[MACE-MPA-0 (machine-learned potential)] FeCo7 (Cmm2), -1% uniaxial strain along [010]: ΔE vs. the undeformed cell = 1.075 meV per atom, uniaxial stress (tension positive) = -3.148 GPa
[GW (G0W0 from LDA)] GeSiC2 (P-4m2): theoretical smallest direct gap = 2.681 eV
[DFT (PBEsol)] Mn-Ir-Ni-In compound MnIrNiIn (F-43m): magnetization M = 1.10 μB per atom
[DFT (PBE)] GaSe (gallium monoselenide), ultrathin sheet, under an in-plane biaxial strain of +1.6%: ionization energy = 5.71 eV
[DFT (PBEsol)] layered LiTiO2, uniaxial [1-100] strain of -0.8%: average transverse strain = 0.172 %
[SCAN] rock-salt SrSe (Fm-3m), at 2 GPa: volume = 29.6 Å^3/atom; vs experiment: SrSe (Fm-3m) at ambient pressure: volume 30.23 Å³/atom (diffraction)
[HSE06@PBE] indium gallium phosphide (In2GaP3) (Imm2), uniaxial [100] strain of +1.5%: theoretical E_gap = 1.75 eV
[SevenNet-0 (machine-learned potential)] Cu-Al compound Cu3Al (P63/mmc): volume = 12.4 Å^3/atom
[DFT (PBE)] Ti2S3Se, ultrathin sheet (remark: doubtful): E_vac − E_CBM = 5.90 eV
[PBE+U] lead tin titanium oxide (Pb2SnTiO6) (Fm-3m) (remark: doubtful): hole eff. mass (directional harmonic avg.) = 1.532 m0
[SevenNet-0 (machine-learned potential)] Sn3Se2Te (P-3m1), +0.75% biaxial strain in the (0001) plane: ΔE vs. the undeformed cell = 0.420 meV per atom, direction-averaged in-plane stress σip (positive for tension) = 0.297 GPa
[WC] MnFe2Co (Pmmm), -2.25% uniaxial strain along [100], other dimensions held: magnetization M = 1.99 μB per atom
[SCAN] WAs2 (tungsten diarsenide) (I4/mmm) (remark: doubtful: it includes the strain energy of another functional's geometry): formation enthalpy = 0.29 eV atom⁻¹
[hybrid DFT (HSE06)] InAlPCl (R3m): theoretical E_gap = 0.97 eV
[GFN1-xTB (tight binding)] SiC (P3m1), +3% biaxial strain in the (10-10) plane: volume = 11.8 Å^3/atom; vs experiment: unstrained SiC (27-layer polytype, R3m): volume 10.34 Å³/atom (diffraction)
[PET-MAD-S 1.6 (machine-learned potential)] barium magnesium fluoride (Ba2MgF6) (P-3m1): minimum optical phonon frequency ω_min at the Γ point (imaginary modes negative) = -222.5 1/cm
[DFT (PBEsol)] zinc-blende cadmium monoxide, (110) plane strained biaxially by +1%: minimum optical phonon frequency ω_min at the Γ point (imaginary modes negative) = 325.2 1/cm
[PBE0@PBE] tin zinc sulfide (SnZnS2) (P-6m2): theoretical E_gap = 2.63 eV
[PBE+D3(BJ)] W4Se7Te (Cm), uniaxial [010] strain of +1.6%: theoretical E_gap = 0.80 eV
[DFT (PBEsol)] L12 Ni3Fe (Pm-3m), +1.6% biaxial strain in the (110) plane: volume = 10.8 Å^3/atom; vs experiment: unstrained Ni3Fe (Pm-3m): volume 11.14 Å³/atom (diffraction)
[DFT (PBEsol)] potassium tin arsenide (KSnAs) (P63mc): incompressibility = 27 GPa
[DFT (PBE)] tungsten vanadium oxide (WVO4) (Cmmm), uniaxial [100] strain of -1.2%: longest V bond length in the first coordination shell = 1.997 Å, average transverse strain = 0.295 %
[r2SCAN+D3(BJ)] ScNbSe2Te2 (P-6m2): volume = 25.9 Å^3/atom
[DFT-LDA] K2TaBiS6 (P4/mmm): formation enthalpy = -0.67 eV atom⁻¹
[DFT (PBEsol)] Cu5NiSn2 (Amm2): electronic density of states at the Fermi level N(EF) = 0.384 states/eV per atom
[DFT (r2SCAN)] cesium copper aluminum iodide (Cs2CuAlI6) (Fm-3m): formation enthalpy = -1.13 eV atom⁻¹
[PET-MAD-S 1.6 (machine-learned potential)] tantalum niobium oxide (TaNbO5) (Pm), uniaxial [100] strain of +1%: volume = 13.8 Å^3/atom
[DFT (PBE)] BaC2 (barium dicarbide) (I4/mmm), in the SrC2 lattice: mean nearest-neighbour distance = 1.762 Å, ⟨d⟩ from the Ba site to its 10 NNs = 2.944 Å
[DFT (PBE)] TiSiC2 (P3m1), P = 3 GPa: volume = 11.6 Å^3/atom
[SevenNet-l3i5 (machine-learned potential)] TaV2MoCN3 (P3m1) (remark: without LO-TO splitting): highest-frequency Γ mode without LO–TO splitting = 723 1/cm
[GW (G0W0 from PBE)] rock-salt BaTe (Fm-3m), -4.5% uniaxial strain along [111], other dimensions held: theoretical E_gap = 2.29 eV
[PW91] zirconium tantalum fluoride (ZrTaF6) (Fm-3m): DOS near EF (about ±0.4 eV) = 0.749 states/eV per atom